DFT results

With DFT-r2SCAN, we obtain for Ge3 Ni4 Si1 (space group #6) a volume of 13.0 Å³/atom. Calculations on Pb4 Se5 Sn1 (space group #139) with PET-MAD-S 1.6 (machine-learned potential) yield a volume of 29.2 Å³/atom. Calculations on Au1 Br1 I1 Li1 (space group #156) with PBE+D3 yield a volume of 27.2 Å³/atom. Calculations on 3R-MoS2 (space group R3m) (+0.75% biaxial strain in the (0001) plane) with DFT (LDA) yield a volume of 17.0 Å³/atom. As measured, unstrained MoS2 (R3m) has a volume of 17.61 Å³/atom (diffraction). Calculations on B2 WMo (space group #221) (+1.5% biaxial strain in the (001) plane) with PBE+rVV10L yield a volume of 16.2 Å³/atom. Calculations on Cu2 Ni1 Zn1 (space group #123) (at 12 GPa) with DFT-PBE yield a volume of 11.2 Å³/atom. In the lab, Cu2 Ni1 Zn1 (P4/mmm) at ambient pressure shows a volume of 12.01 Å³/atom (diffraction). Calculations on Bi1 Hf1 K1 O6 Sr1 (space group #216) with SevenNet-0 (machine-learned potential) yield a volume of 14.6 Å³/atom. Calculations on Sr2ZrTiO6 (space group Amm2) with DFT-PBEsol yield a volume of 13.2 Å³/atom. Calculations on Cl2 Cu1 F2 Ga1 (space group #99) with PBE+D3(BJ) (remark: doubtful) yield a volume of 19.6 Å³/atom. With DFT-r2SCAN, we obtain for Ca4GeN4 (space group P21/c) (+3% biaxial strain in the (010) plane) a volume of 16.1 Å³/atom. With DFT-r2SCAN, we obtain for Ge2 Pb1 Si1 (space group #115) (-0.5% biaxial strain in the (001) plane) a volume of 25.8 Å³/atom. With PET-OMat-S (machine-learned potential), we obtain for Cu2 S2 Tl1 (space group #139) a volume of 19.8 Å³/atom. In experiments on it, the volume is 19.09 Å³/atom (diffraction). With PET-OMat-S (machine-learned potential), we obtain for rutile vanadium dioxide a volume of 10.3 Å³/atom. When it is measured, the volume is 9.77 Å³/atom (diffraction). With PBE+U, we obtain for nickel(II) sulfate (space group #63) a volume of 11.1 Å³/atom. In experiments on NiSO4 (Cmcm), the volume is 10.68 Å³/atom (diffraction). Calculations on Fe1 Se4 Ta1 (space group #187) (spins ferromagnetic) with r2SCAN+rVV10 (remark: doubtful) yield a volume of 20.8 Å³/atom. With DFT-r2SCAN, we obtain for C1 Ge2 Si1 (space group #115) (+1% biaxial strain in the (100) plane) a volume of 16.6 Å³/atom. With DFT-r2SCAN, we obtain for Pt1 Si1 V1 (space group #216) a volume of 16.2 Å³/atom. With DFT (LDA), we obtain for GaAlSbAs (space group R3m) a volume of 25.1 Å³/atom. With PET-MAD-S 1.6 (machine-learned potential), we obtain for Ta2WCN2 (space group Amm2) (+1.6% biaxial strain in the (100) plane) a volume of 11.0 Å³/atom. With PET-OMAD-S (machine-learned potential), we obtain for Mo1 N1 Ti1 (space group #74) (-0.5% uniaxial strain along [010]) a volume of 11.7 Å³/atom. Calculations on Li2 S7 Sr1 Ta2 (space group #139) with MACE-MPA-0 (machine-learned potential) yield a volume of 21.8 Å³/atom. With PET-OMat-S+D3(BJ) (machine-learned potential), we obtain for Al1 Ga4 In1 P6 (space group #146) a volume of 21.0 Å³/atom. With PET-OMAD-S+D3(BJ) (machine-learned potential), we obtain for Ga8N5P3 (space group P3m1) (-1.5% biaxial strain in the (0001) plane) a volume of 13.7 Å³/atom. Calculations on HgZnS2 (space group P3m1) (+1.6% uniaxial strain along [0001]) with PET-MAD-S 1.6 (machine-learned potential) yield a volume of 22.8 Å³/atom. With DFT (LDA), we obtain for Ge1 S2 Se6 Sn3 (space group #164) (-0.8% biaxial strain in the (0001) plane) a volume of 22.9 Å³/atom. Calculations on rutile-type zirconium dioxide (space group #136) (-0.5% biaxial strain in the (001) plane) with MACE-MPA-0+D3(BJ) (machine-learned potential) yield a volume of 13.1 Å³/atom. Measurements on unstrained ZrO2 (P21/c) find a volume of 11.70 Å³/atom (diffraction). With DFT-r2SCAN, we obtain for MgPbF6 (space group P4/mmm) (at 6 GPa) a volume of 16.4 Å³/atom. In experiments on MgPbF6 (R-3) at ambient pressure, the volume is 13.88 Å³/atom (diffraction). Calculations on Si4 Ti3 Zr1 (space group #6) (at 2 GPa) with DFT (LDA) yield a volume of 14.8 Å³/atom. With MACE-MPA-0 (machine-learned potential), we obtain for F6 K2 Tl1 V1 (space group #225) a volume of 19.5 Å³/atom. With PET-MAD-S 1.6 (machine-learned potential), we obtain for Ba1 F1 Li1 Te1 (space group #129) a volume of 24.7 Å³/atom. Calculations on C2 Nb2 Sr1 (space group #10) (-3% biaxial strain in the (001) plane) with DFT-r2SCAN yield a volume of 16.9 Å³/atom. With DFT-PBEsol, we obtain for As1 Ga1 In1 Sb1 (space group #160) a volume of 28.4 Å³/atom.